## Al (111) (space group Fm3̄m), 16.3 Å thick film
r2SCAN results
electron work function: 4.08 eV
experiment: work function = 4.24 eV (fcc, (111) face)

## AlSb, (100) thin film, t ≈ 14 Å, outermost Sb atoms replaced with Bi
r2SCAN+rVV10 results
electron work function: 4.11 eV